T2-MgAl2C2 (P-3m1, No. 164) was studied in r²SCAN, where its calculated smallest direct gap equals 3.39 eV.
In the lab, CsPbF3 (Pm-3m) shows a density of 6 g/cm³. CsPbF3 (Pnma, No. 62) was studied in HSE, where its calculated smallest direct gap equals 4.19 eV, its ρ equals 5.82 g/cc and its energy relative to competing phases equals -13 meV per atom.
Within HSE06+D3, AgZn2InTe4 (I-42m) is found to have a calculated smallest direct gap of 1.66 eV, a calculated band gap with SOC of 1.38 eV, a ρ of 6.01 g/cc and an energy relative to competing phases of 8 meV per atom.
Within HSE, NaBa5(BO3)3Te (I4/mcm) is found to have a calculated smallest direct gap of 2.00 eV, a calculated band gap with SOC of 1.98 eV, a ρ of 4.87 g/cc and an energy relative to competing phases of 47 meV per atom.
Within HSE, Ga4AsP3 (P-43m, No. 215) is found to have a calculated smallest direct gap of 1.93 eV.
Measurements on Cu2WO4 (P1) find a band gap of 1.97 eV (powder, diffuse reflectance). Cu2WO4 (C2) was studied in HSE, where its calculated smallest direct gap equals 2.96 eV.
Within HSE, BaPb3Co5Mn3F24 (P1, No. 1) is found to have a calculated smallest direct gap of 4.69 eV, a ρ of 5.06 g/cc and an energy relative to competing phases of 52 meV per atom.
CuZn2RhO4 (P-3m1, No. 164) was studied in HSE, where its calculated smallest direct gap equals 2.90 eV, its calculated band gap with SOC equals 2.56 eV, its ρ equals 6.34 g/cc and its energy relative to competing phases equals 16 meV per atom.
Within HSE, K7BiTe2 (Immm) is found to have a calculated smallest direct gap of 0.79 eV and a calculated band gap with SOC of 0.55 eV.
Within HSE06+D3, Rb3Li2ZnAsTe2 (Pmmn, No. 59) is found to have a calculated smallest direct gap of 2.09 eV, a calculated band gap with SOC of 1.83 eV, a ρ of 4.46 g/cc and an energy relative to competing phases of 51 meV per atom.
Sr3LuScO6 (R-3c, No. 167) was studied in HSE, where its calculated smallest direct gap equals 5.40 eV and its calculated band gap with SOC equals 5.36 eV.
Within HSE, Ca2ErTaO6 (Pc, No. 7) (remark: 4f levels left out) is found to have a calculated smallest direct gap of 6.15 eV.
Bi2ZnO4 (P42/mbc) was studied in r2SCAN+rVV10, where its calculated smallest direct gap equals 2.53 eV.
Within HSE, CaBiO(CO3)F (Pcca, No. 54) is found to have a calculated smallest direct gap of 4.04 eV.
AgAuSc2O4 (Pbcm, No. 57) was studied in HSE, where its calculated smallest direct gap equals 3.40 eV and its calculated band gap with SOC equals 3.22 eV.
In5Ga2Al5TeS17 (P1) was studied in HSE, where its calculated smallest direct gap equals 2.98 eV, its calculated band gap with SOC equals 2.89 eV, its ρ equals 3.48 g/cc and its energy relative to competing phases equals 19 meV per atom.
Within HSE, Mg3IrO6 (R-3) is found to have a calculated smallest direct gap of 1.94 eV.
Within HSE, ZnSbO3Cl (R-3, No. 148) is found to have a calculated smallest direct gap of 1.68 eV and a calculated band gap with SOC of 1.64 eV.
MgCdZn2Te4 (I-42m) was studied in HSE, where its calculated smallest direct gap equals 2.24 eV.
Experiment gives MgGeP2 (sphalerite, F-43m) a band gap of 2.0 eV and a density of 2.92 g/cm³ (298 K, X-ray). Within HSE06+D3, chalcopyrite MgGeP2 is found to have a calculated smallest direct gap of 2.00 eV, a calculated band gap with SOC of 1.99 eV, a ρ of 3.11 g/cc and an energy relative to competing phases of 27 meV per atom.
Experiment gives MgGeO3 (R-3) a density of 4.97 g/cm³ (ilmenite). Experiment gives MgGeO3 (Pbca) an optical gap of 5.68 eV (polycrystal, 295 K, diffuse reflectance). ilmenite-type MgGeO3 (R-3, No. 148) was studied in HSE, where its calculated smallest direct gap equals 6.15 eV, its ρ equals 4.97 g/cc and its energy relative to competing phases equals 14 meV per atom.
Within HSE, Ag3NbTe4 (P-43m, No. 215) is found to have a calculated smallest direct gap of 2.02 eV.
Within HSE, RbTiO3 (C2/m, No. 12) is found to have a calculated smallest direct gap of 4.87 eV and a calculated band gap with SOC of 4.81 eV.
Within HSE, Rb2TiO3 (Cmce, No. 64) is found to have a calculated smallest direct gap of 5.64 eV and a calculated band gap with SOC of 5.62 eV.